First-principles data

BaPdSn3, (100) film, about 10 Å thick, with Au for the outermost Pd / GGA-PBEsol / calculated E_g: 0.00 eV
Hf5Zn3 [P4/mmm], (110) surface, 6.8 Å film / GGA-PBEsol / calculated E_g: 0.00 eV
AlCo2 [Cmmm] / OFR2 / calculated E_g: 0.00 eV
(100) TaMg2N3 surface [Cmc21], film thickness 10.1 Å / optB86b-vdW / calculated E_g: 2.63 eV
(110) La2AsTe surface [P4/mmm], film thickness 6.3 Å / vdW-DF2 / calculated E_g: 0.00 eV
MgMnSTe [Pmc21] / HSE12s / calculated E_g: 2.56 eV
Rb4STe [R-3m] / AM05 / calculated E_g: 1.88 eV
(100) Cu2SiSe3 surface [Imm2], film thickness 11.7 Å / HSE / calculated E_g: 1.03 eV
BaAlSiF [P4/nmm], (100) surface, 4.2 Å film / HISS / calculated E_g: 1.24 eV
InAu2Sb [Pm] / HSE / calculated E_g: 0.00 eV
CsCaSbCl6 [P312] / HSE12 / calculated E_g: 4.72 eV
PdIr2Fe [R3m] / HISS / calculated E_g: 0.00 eV
(11-20) YSiO surface [R-3m], film thickness 5.6 Å / GGA-PBEsol / calculated E_g: 0.00 eV
(101) SnInCu surface [P42/mmc], film thickness 14.6 Å / HSE / calculated E_g: 0.00 eV
HgAg2Br4 [I-42m] / HSE / calculated E_g: 2.53 eV
NbMo3Cu2Al6 [P3m1] / GGA-PBEsol / calculated E_g: 0.00 eV
SnGe2 [Imma] / optB88-vdW / calculated E_g: 0.00 eV
RuPSe [P21/c], (010) surface, 5.9 Å film / HSE / calculated E_g: 0.65 eV
(010) Ni2Ti2GeSi surface [Pmc21], film thickness 21.1 Å / HISS / calculated E_g: 0.00 eV
Ni2PTe2 [P63/mmc], two-dimensional structure, 1L / PBEsol+DMFT / calculated E_g: 0.00 eV
AlMoGe [Fmm2] / HSE / calculated E_g: 0.00 eV
(100) CdMgS2 surface [Pna21], film thickness 10.6 Å / HSE / calculated E_g: 3.31 eV
V3Se4 [P63/m], (0001) surface, 8.3 Å film / r²SCAN (remark: doubtful: the gap is so narrow that the bands may be crossed or inverted) / calculated E_g: 0.11 eV
CuS2 [R-3m] / HISS / calculated E_g: 0.00 eV; vs experimental value: CuS2 (Pa-3): band gap 0 eV (a metal, no gap)